Compound, Space group, System, Method, Remark, Result, measured
lithium uranium oxide Li3UO4, I4/mmm, +1% [100] uniaxial strain, r²SCAN, -, calculated band gap 1.18 eV, -
silver scandium oxide AgScO2, P63/mmc, -, HSE, -, calculated band gap 3.59 eV, "AgScO2 (R-3m): optical gap = 3.8 eV (powder, diffuse reflectance)"
BeZn4SSe4, R3m, -, MACE-MPA-0 (machine-learned potential), -, energy of formation -0.73 eV/atom, -
LuNbO4, I41/amd, at 6 GPa, HSEsol, -, calculated smallest direct gap 5.588 eV, -
Ba4P2O, Cmce, -0.5% equibiaxial strain in (001), r²SCAN, -, longest distance from O to its first shell of neighbours 2.959 Å; strain normal to the (001) plane 0.472 %, -
rubidium tin antimonide RbSnSb, R3m, -, r²SCAN, -, volume 39.3 Å³/atom, -
yttrium carbide Y3C2, C2/m, -, optPBE-vdW, -, volume 21.0 Å³/atom, -
NbS, P-6m2, -1% biaxial strain in the (10-10) plane, rev-vdW-DF2, -, volume 15.6 Å³/atom, unstrained NbS (P-6m2): volume = 15.55 Å³/atom (diffraction)
magnesite (magnesium carbonate), R-3c, -, r²SCAN, -, volume 9.2 Å³/atom, "volume = 9.31 Å³/atom (297 K, diffraction)"
ordered Cs0.5K0.5S, Imm2, -, r²SCAN, -, mean electron mass 0.72 m_e, -
LuTaO4, P2/c, +0.8% uniaxial strain along [010], HSE, -, lattice constant a 5.005 Å; lattice constant b 5.723 Å; lattice constant c 5.223 Å; density 9.341 g/cm³; mean distance to the nearest neighbour 1.968 Å; shortest distance from Lu to its first shell of neighbours 2.199 Å, "LuTaO4 (M'-type fergusonite, P2/a, P2/c): a = 5.237, b = 5.424, c = 5.058 Å (ceramic, P2/a setting, powder XRD, on the paper's own axes); unstrained LuTaO4 (phase not stated): density = 9.75 g/cm³"
PbZrO3 (lead(II) zirconate), Cm, -, r²SCAN, -, mean electronic relative permittivity 5.513; long-wavelength refractive index (mean over directions) 2.348, "PbZrO3 (Pbam): electronic permittivity = 4.8, refractive index = 2.2 (at 589 nm, greatest principal value)"
scandium bismuth selenide Sc3Bi2Se, Immm, -, r2SCAN-L, -, energy of formation -1.03 eV/atom, -
calcium aluminum phosphide CaAl2P2, R-3m, -, GGA-PBEsol, -, volume 21.0 Å³/atom, -
Ag4Cl3Br, I-42m, -, LDA, doubtful: it includes the strain energy of another functional's geometry, energy of formation -0.41 eV/atom, -
YCd2AsO6, R3, -, HSE, -, calculated band gap 3.58 eV, -
MgSc2HfN4, P2/m, -, GGA-PBEsol, -, density of states within about 0.4 eV of the Fermi level 0.068 states/eV per atom, -
Al2AsPSe8, C2, -, rVV10, without LO-TO splitting, top optical phonon 393 cm-1, -
delafossite silver aluminium oxide, R-3m, -, evGW0@PBEsol, -, calculated smallest direct gap 3.707 eV, -
ordered Mg0.5Hg0.5S, Pmn21, -, r2SCAN-L, -, mean electron mass 0.23 m_e, -
Ti-Mo-Zn compound Ti3Mo2Zn, Cmmm, -, GGA-PBEsol, -, "density of states within about 0.2 eV of the Fermi level 0.882 states/eV per atom; shear modulus (Hill average) 60.44 GPa; Young's modulus (Hill average) 161.2 GPa; Drude plasma energy (mean over directions) 4.895 eV; resistivity times mean free path, ρλ (mean over directions) 8.680 10⁻¹⁶ Ω m²; Poisson's ratio (Hill average) 0.333", -
HfTiCN, P2/m, -, HISS, -, density of states within about 0.2 eV of the Fermi level 0.221 states/eV per atom, -
ordered Sn0.375Ge0.625, P-43m, -, LDA, -, volume 25.9 Å³/atom, -
Sr3Lu2Ag2O5Se2, I4/mmm, -, GGA-PBEsol, -, energy of formation -2.38 eV/atom, -